Computed values

When Ag<sub>4</sub>ZnCdSi<sub>2</sub>S<sub>4</sub>Se<sub>4</sub> (P1, No. 1) is calculated with HSE12s, the calculated band gap is 1.88 eV.

We ran HSEsol on GdCd<sub>3</sub> (P6<sub>3</sub>/mmc, No. 194) and found that its calculated band gap is 0.00 eV.

When a La<sub>3</sub>Rh<sub>2</sub>PtSn<sub>3</sub>(10-10) slab (P-62m, No. 189) (19.4 Å film) is calculated with DFT (PBEsol), the calculated band gap is 0.00 eV.

When Ba<sub>2</sub>STe (Pmmn, No. 59) is calculated with HSE06 hybrid DFT (remark: doubtful: the k-points may have missed a band edge, or a crossing of bands), the calculated band gap is 2.24 eV.

We ran PBEsol+DMFT on a Rh<sub>3</sub>Ni(111) slab (Pm-3m, No. 221) (8.6 Å film) and found that its calculated band gap is 0.00 eV.

We ran r²SCAN+D4 on a CaMg<sub>3</sub>(10-10) slab (P6<sub>3</sub>/mmc, No. 194) (11.7 Å film) and found that its calculated band gap is 0.00 eV.

We ran HSE06 hybrid DFT on a Ti<sub>4</sub>AlC<sub>2</sub>S(11-20) slab (P-6m2, No. 187) (7.8 Å film) and found that its calculated band gap is 0.00 eV.

We ran HSE06 hybrid DFT on Ba3Zn2Pb4 (C2/m) and found that its calculated band gap is 0.00 eV.

We ran r²SCAN+SOC on a SrRhSn(100) slab (P4/nmm, No. 129) (11.2 Å film) and found that its calculated band gap is 0.00 eV.

We ran HSE06 hybrid DFT on AuAgSb (F-43m, No. 216) and found that its calculated band gap is 0.00 eV.

When a NbPd(110) slab (P4/mmm, No. 123) (11.8 Å film) is calculated with HSE06 hybrid DFT, the calculated band gap is 0.00 eV.

We ran DFT (PBEsol) on CaLaIr<sub>4</sub>As<sub>4</sub> (P4/mmm, No. 123) and found that its calculated band gap is 0.00 eV.

We ran DFT (PBEsol) on a Ta<sub>3</sub>Nb<sub>4</sub>Co<sub>6</sub>(10-11) slab (R-3m, No. 166) (8.4 Å film) and found that its calculated band gap is 0.00 eV.

When a (100) film of LaIr<sub>2</sub>Al<sub>2</sub> (about 8 Å thick (on the ordered crystal's own axes), with In for the outermost Al) is calculated with r2SCAN meta-GGA, the calculated band gap is 0.00 eV.

When a LaNiAs<sub>2</sub>(100) slab (P4/nmm, No. 129) (4.0 Å film) is calculated with BLYP, the calculated band gap is 0.00 eV.

We ran WC on MoNi2Al (P4/mmm) and found that its calculated band gap is 0.00 eV.

When LiScTe<sub>2</sub> (Pnnm, No. 58) is calculated with r²SCAN+rVV10, the calculated band gap is 0.74 eV.

When a sheet of PbSnTe<sub>2</sub> (Amm2, No. 38) (1 layer) is calculated with rev-vdW-DF2, the calculated band gap is 0.91 eV.

When Pt<sub>4</sub>CuAg (I-4m2, No. 119) is calculated with rMS-RPBEl, the calculated band gap is 0.00 eV.

When the (110) surface of MgGeN2 (I-42d) (6.6 Å film) is calculated with HSE06 hybrid DFT, the calculated band gap is 2.98 eV. As measured, MgGeN2 (Pna21) has a band gap of 4.28 eV (film, optical transmittance).

We ran HSE06 hybrid DFT on a ZrTi<sub>5</sub>C<sub>6</sub>(010) slab (C2/m, No. 12) (9.3 Å film) and found that its calculated band gap is 0.00 eV.

We ran HSE06 hybrid DFT on an YNiO<sub>3</sub>(100) slab (Pnma, No. 62) (8.2 Å film) and found that its calculated band gap is 1.19 eV.

We ran HSE06+D3(BJ) on a sheet of HfNbS<sub>2</sub>Te<sub>2</sub> (P2/m, No. 10) (1 layer) and found that its calculated band gap is 0.00 eV.

We ran HSE06 hybrid DFT on a ZrNb<sub>4</sub>Mn<sub>5</sub>(110) slab (P4/mmm, No. 123) (8.6 Å film) and found that its calculated band gap is 0.00 eV.